DFT results

cubic BaFeO3 (No. 221) by DFT (PBE) => magnetic moment per atom 0.7 μB per atom; vs experiment: saturation moment per atom = 0.7 μB (cubic perovskite, powder, in a saturating field, magnetisation)
AsVSe4 (No. 187), using the SbVSe4 cell parameters by DFT-LDA => magnetic moment per atom 0.1 μB per atom
V3WS4Se4 (No. 187) by DFT (PBE) => magnetic moment per atom 0.2 μB per atom
Na3MnCPO7 (P21/m), +2% uniaxial strain along [001], other dimensions held by PBE+U => magnetic moment per atom 0.4 μB per atom
MnFe3Pd2Pt2 (P4mm), -3.6% uniaxial strain along [001], other dimensions held by DFT (PBE) => magnetic moment per atom 1.7 μB per atom
RbKNi2F6 (No. 123) by PBE+U => magnetic moment per atom 0.0 μB per atom
NiCr2O4 (Fd-3m), -1.5% uniaxial strain along [001] by DFT-LDA => magnetic moment per atom 0.6 μB per atom; vs experiment: unstrained NiCr2O4 (spinel, Fd-3m): saturation moment per atom = 0.043 μB
CaFeO2 (P4/mmm) by DFT (r2SCAN) => magnetic moment per atom 0.9 μB per atom